Calculated properties

crystal, space group, system, method, remark, result, expt.
Y3SiN, "Cmcm, #63", under biaxial strain of +1% in the (001) plane, PBEsol, -, "density of states within about 0.2 eV of the Fermi level 0.913 states/eV per atom; energy relative to the unstrained cell 1.718 meV/atom; mean in-plane stress, positive in tension 1.552 GPa", -
BaBiSeS, R3m, -, HSE12s, -, density of states within about 0.2 eV of the Fermi level 0.407 states/eV per atom; mean Fermi velocity 4.407 10⁵ m/s, -
Hg3Zn2Te5, R-3m, -, WC, "doubtful: the k-mesh, or the interpolation on it, may be too coarse", density of states within about 0.2 eV of the Fermi level 0.478 states/eV per atom, -
W2ReSSe5, Cm, -, r2SCAN+D3(BJ), -, density of states within about 0.2 eV of the Fermi level 0.429 states/eV per atom, -
YZnIn, "P63/mmc, #194", -, r2SCAN, -, density of states within about 0.2 eV of the Fermi level 0.499 states/eV per atom; energy relative to the C2/m structure -17.21 meV/atom, -
Ta2RuPt, "Cmmm, #65", uniaxial strain ε = +0.8% along [001], PBEsol, -, "density of states within about 0.2 eV of the Fermi level 0.550 states/eV per atom; energy relative to the unstrained cell 0.444 meV/atom; uniaxial stress, positive in tension 1.519 GPa", -
ScPt2Si2, "I4/mmm, #139", in the unit cell of TbPt2Si2, optB86b-vdW+U+SOC, -, density of states within about 0.2 eV of the Fermi level 0.646 states/eV per atom, -
Ge3TeS3Se2, "P3m1, #156", -, r2SCAN+D3(BJ), -, density of states within about 0.2 eV of the Fermi level 0.308 states/eV per atom, -
HfZr5GaSb2, "Amm2, #38", under biaxial strain of -2% in the (001) plane, vdW-DF3-opt1, -, density of states within about 0.2 eV of the Fermi level 0.349 states/eV per atom, -
LiY2Cu2, "P4/mbm, #127", -, HSE06, doubtful, density of states within about 0.2 eV of the Fermi level 0.745 states/eV per atom, -
Hf4NiGaN2, "P-6m2, #187", -, rSCAN, -, density of states within about 0.2 eV of the Fermi level 0.608 states/eV per atom, -
Mg5Zn, "Amm2, #38", under biaxial strain of +3% in the (100) plane, r2SCAN, -, "density of states within about 0.2 eV of the Fermi level 0.323 states/eV per atom; energy relative to the unstrained cell 10.78 meV/atom; mean in-plane stress, positive in tension 2.507 GPa", -
HfNi3Si4, "Pm, #6", -, vdW-DF-cx, -, density of states within about 0.2 eV of the Fermi level 0.391 states/eV per atom, -
YAg2Ga2, "I4/mmm, #139", -, SCAN+rVV10, -, density of states within about 0.2 eV of the Fermi level 0.476 states/eV per atom, -
PuGe3, Pm-3m, -, SCAN+rVV10, not the ground state; doubtful, density of states within about 0.2 eV of the Fermi level 1.501 states/eV per atom, -
Ag2CuAl, P4/mmm, on the lattice of Ni2CuAl, r2SCAN, -, density of states within about 0.2 eV of the Fermi level 0.231 states/eV per atom; mean Fermi velocity 12.36 10⁵ m/s; shear modulus (Hill average) 97.58 GPa; Young's modulus (Hill average) 273.2 GPa; elastic constant C11 568.0 GPa; elastic constant C12 371.6 GPa, -
W2MoGe2Si4, Fmm2, +1.5% shear strain between [001] and [100], BLYP, -, density of states within about 0.2 eV of the Fermi level 0.125 states/eV per atom, -
CrW3C2N2, P3m1, -, AM05, -, density of states within about 0.2 eV of the Fermi level 0.338 states/eV per atom, -
MnPt2Ga, "Fm-3m, #225", -, PBEsol, -, density of states within about 0.2 eV of the Fermi level 0.518 states/eV per atom; mean Fermi velocity 6.085 10⁵ m/s; spin polarisation near the Fermi level -19.47 %; largest spin moment on one atom 3.699 μB, -
ordered Ga0.5In1.5NSb, "Pm, #6", +2.4% axial strain along [001] at fixed cross-section, HSE06, "doubtful: the average over energy may be far from the value at the Fermi level itself, and can even change the other way", density of states within about 0.2 eV of the Fermi level 0.248 states/eV per atom, -
D022 vanadium trialuminide, -, under biaxial strain of +1% in the (110) plane, LDA, -, "density of states within about 0.2 eV of the Fermi level 0.255 states/eV per atom; mean Fermi velocity 2.010 10⁵ m/s; energy relative to the unstrained cell 2.896 meV/atom; mean in-plane stress, positive in tension 3.303 GPa", -
stannite copper manganese tin sulfide, -, -, WC, -, density of states within about 0.2 eV of the Fermi level 0.164 states/eV per atom; spin polarisation near the Fermi level 26.85 %; largest spin moment on one atom 3.871 μB, "ordered moment = 4.28 μB (single crystal, for Mn, 2 K, single-crystal neutron diffraction)"
LaHg2Cd, "Fm-3m, #225", -, r2SCAN, doubtful, density of states within about 0.2 eV of the Fermi level 0.377 states/eV per atom; mean Fermi velocity 9.657 10⁵ m/s, -
NbW2Se4Te2, "P3m1, #156", -, HSE06, -, density of states within about 0.2 eV of the Fermi level 0.412 states/eV per atom, -